- lithium tin carbide (Li2Sn2C3) [R3m, No. 160], +1.6% biaxial strain in the (0001) plane: GGA-PBE volume 15.0 Å3/atom
- NbSiC2 [P3m1, No. 156], P3m1 order with 25% unlike pairs: PET-MAD-S 1.6 (machine-learned potential) volume 12.2 Å3/atom
- SiGe [I-4m2, No. 119]: GGA-PBE volume 17.3 Å3/atom
- In3PAsSb [P3m1]: GGA-PBE volume 30.5 Å3/atom
- MgMnSe2 [Cm], +1% biaxial strain in the (001) plane: PET-OMat-S+D3(BJ) (machine-learned potential) volume 25.4 Å3/atom
- Rb4NiFe2O6 [C2/m]: PBE+U volume 19.3 Å3/atom
- PbSi2N4 [P2_1/m, No. 11]: PET-OMat-S (machine-learned potential) volume 13.2 Å3/atom
- MoSSe [P63mc]: PBE+D3(BJ) volume 18.4 Å3/atom
- HfTi2N3 [C2/m], Immm order: PET-OMat-S (machine-learned potential) volume 10.4 Å3/atom
- NaBiZr2O6 [R3]: GGA-PBEsol volume 13.5 Å3/atom
- potassium selenide (K2Se3) [Cmc2_1, No. 36], -3% biaxial strain in the (010) plane: r2SCAN meta-GGA volume 29.9 Å3/atom; vs lab value: unstrained K2Se3 (Cmc21): volume = 30.89 Å³/atom (diffraction)
- AgAu2Sn intermetallic [R3m, No. 160]: SevenNet-l3i5 (machine-learned potential) volume 19.9 Å3/atom
- TiCo4Al8 intermetallic [I4/mmm, No. 139]: GGA-PBEsol volume 13.3 Å3/atom
- EuIrIn intermetallic [Pnma, No. 62]: PBE+U volume 23.6 Å3/atom
- Na2S [Fm-3m]: rSCAN volume 22.8 Å3/atom; vs lab value: volume = 23.39 Å³/atom (diffraction)
- perovskite-type YRh3B: GGA-PBE volume 14.8 Å3/atom; vs lab value: volume = 14.44 Å³/atom (diffraction)
- Sn3Pb3C4Ge2 [P3m1, No. 156]: rev-vdW-DF2 volume 21.4 Å3/atom
- potassium niobium sulfide (KNbS3) [R3m, No. 160]: DFT-LDA volume 22.1 Å3/atom
- ZrTi3N4 [Cmmm], +3% uniaxial strain along [100]: CHGNet 0.3.0 (machine-learned potential) volume 10.4 Å3/atom
- Li2TaNbO6 [R-3]: SevenNet-0 (machine-learned potential) volume 11.0 Å3/atom
- AgBr [F-43m]: DFT-LDA volume 27.2 Å3/atom; vs lab value: AgBr (Fm-3m): volume = 24.07 Å³/atom (diffraction)
- Ti2SiGe [P-6m2, No. 187], -2% biaxial strain in the (11-20) plane: GGA-PBEsol volume 16.8 Å3/atom
- Pd2Sn intermetallic [P6_3/mmc, No. 194], at 10 GPa: GGA-PBEsol volume 15.6 Å3/atom
- h-BN: vdW-DF-C09 volume 8.6 Å3/atom; vs lab value: volume = 9.04 Å³/atom (diffraction)